Calculated properties

Task: estimate the GGA-PBE result for HfTi₃N₄ in C2/m, #12 ((100)-plane biaxial strain: -1%).
Answer: mean atomic volume 10.1 Å³ per atom

Q: What does PET-OMat-S (machine-learned potential) give for InGaPSb in P3m1 (-1.2% biaxial strain in the (0001) plane)?
A: The mean atomic volume is 27.7 Å³ per atom.

Task: estimate the GGA-PBEsol result for AgGaTe2 in I-42d.
Answer: mean atomic volume 29.8 Å³ per atom
Experimentally, it has a volume of 29.51 Å³/atom (diffraction).

Task: estimate the SevenNet-l3i5 (machine-learned potential) result for ZrMoO5 in I4mm (at 8 GPa).
Answer: mean atomic volume 18.8 Å³ per atom